| Compound | Symmetry | System | Theory | Remark | Result | experiment |
|---|---|---|---|---|---|---|
| anatase-type ZrO2 | I41/amd | (110) surface, 4.2 Å film | DFT (LDA) | - | calculated band gap 2.73 eV | bulk ZrO2 (P21/c): band gap 5.5 eV |
| Bi$_{2}$SSb$_{2}$SeTe$_{4}$ | Cm | - | DFT (r2SCAN) | - | formation energy -0.24 eV per atom | - |
| Al$_{2}$AsGaSr | P3m1 | substitutional germanium on the gallium site (Ge$_\text{Ga}$), site fraction 1/6 | SevenNet-0 (machine-learned potential) | - | substitution energy -0.34 eV | - |
| PtSi$_{2}$Ti | Pm | - | DFT (r2SCAN) | - | density of states within about 0.4 eV of the Fermi level 0.506 states/eV per atom | - |
| chalcopyrite Ga$_{0.5}$Al$_{0.5}$P(110) slab | - | 5.8 Å thick | DFT-PBEsol | - | electron affinity 5.18 eV | - |
| BiGe$_{2}$Sb$_{3}$Se$_{8}$ | Cm | - | DFT-PBEsol | doubtful: the gap is so narrow that the bands may be crossed or inverted | calculated band gap 0.10 eV | - |
| zinc-blende CdTe | - | substitutional bismuth on the cadmium site (Bi$_\text{Cd}$), site fraction 1/16 | DFT (LDA) | - | lattice constant a 6.476 Å; mean distance from the doped site to its 4 nearest neighbours 3.025 Å; change in volume per atom 2.510 % | - |
| Cd$_{2}$S$_{3}$Te$_{3}$Zn$_{4}$ | Cm | - | DFT-PBE | - | formation energy -0.55 eV per atom | - |
| NbP | P$\bar{6}$m2 | - | PBEsol+SOC | - | density of states within about 0.2 eV of the Fermi level 0.307 states/eV per atom; mean Fermi velocity 2.990 10⁵ m/s | - |
| AlAs$_{3}$Ga$_{2}$(11$\bar{2}$0) slab | P3m1 | 4.1 Å thick | DFT (r2SCAN) | doubtful: it includes the strain energy of another functional's geometry | surface energy 0.60 J/m² | - |
| C40 VSi2 | P6422 | (0001) surface, 8.4 Å film | DFT-PBEsol | - | surface energy 2.36 J/m² | - |
| AuAg | R-3m | (10-10) surface, 4.2 Å film | DFT-PBE | - | surface energy 0.79 J/m² | - |
| InSbTe3 | - | Bi substituting for Te (next to 3 In and 3 Sb) in a sheet, 1 in 12 | DFT (r2SCAN) | doubtful: it includes the strain energy of another functional's geometry | substitution energy 1.13 eV | - |
| CuAu-ordered In$_{0.5}$Ga$_{0.5}$P | P$\bar{4}$m2 | - | HSE06@PBE | - | calculated band gap 1.74 eV | In0.5Ga0.5P (alloy, F-43m): band gap 1.85 eV (direct) |
| NaAgBi2O6 | R3 | - | PW91 | - | shear modulus (Hill average) 21.31 GPa; Young's modulus (Hill average) 58.09 GPa; highest zone-centre vibration of the computed cell 470.1 cm⁻¹; Poisson's ratio (Hill average) 0.363; longitudinal speed of sound in a polycrystal 3.778 km/s; transverse speed of sound in a polycrystal 1.751 km/s | - |
| BiF$_{6}$K | P4$_{2}$/mcm | substitutional antimony on the bismuth site (Sb$_\text{Bi}$), site fraction 1/4 | PBE+D3(BJ) | - | calculated widest gap near the Fermi level 3.081 eV; calculated gap between filled and empty levels 3.081 eV | - |
| ordered AlP$_{0.5}$As$_{0.5}$ | P$\bar{4}$m2 | neutral arsenic antisite on the aluminum site (As$_\text{Al}$), relative to the pure elements, supercell of 32 atoms | PBE+D3(BJ) | - | formation energy 2.44 eV | - |
| Al$_{2}$InN$_{2}$P | P3m1 | - | DFT-PBEsol | - | elastic constant C33 257.8 GPa; elastic constant C44 48.03 GPa; Poisson's ratio (Hill average) 0.322; Vickers hardness (empirical estimate) 7.555 GPa; longitudinal speed of sound in a polycrystal 6.768 km/s; transverse speed of sound in a polycrystal 3.470 km/s | - |
| gamma-GaSe | R3m | nanosheet, 3L | LDA+SOC | - | calculated band gap 1.15 eV | GaSe (R3m): band gap 3.5 eV (film, doped, 1 layer, 77 K, Scanning tunnelling spectroscopy) |
| Ag(100) slab | C2/m | 10.3 Å thick | DFT-PBE | - | surface energy 0.87 J/m² | Ag (Fm-3m): mean surface energy 1.12 J/m² (solid at melting point) |
| InAuPdSn | P3m1 | (11-20) surface, 6.3 Å film | DFT-PBEsol | - | mean distance to the nearest neighbour 2.694 Å; distance between the film's outermost nuclei 4.112 Å; shortest distance between two atoms 2.661 Å | - |
| cubic AlSb(110) slab | - | 13.1 Å thick | DFT-PBE | - | electron affinity 4.12 eV | electron affinity 3.65 eV (single crystal, (110) face, photoelectric threshold minus gap) |
| α-quartz O$_{2}$Si | - | - | DFT-PBEsol | - | lattice constant a 4.948 Å; lattice constant c 5.441 Å; density 2.594 g/cm³; mean distance to the nearest neighbour 1.621 Å; shortest distance between two atoms 1.621 Å | a = 4.916, c = 5.405 Å (α-quartz), density 2.6 g/cm³ (quartz, 293 K) |
| Nb$_{2}$S$_{5}$(010) slab | Pmmn | 7.5 Å thick | DFT-PBE | - | work function 5.45 eV | - |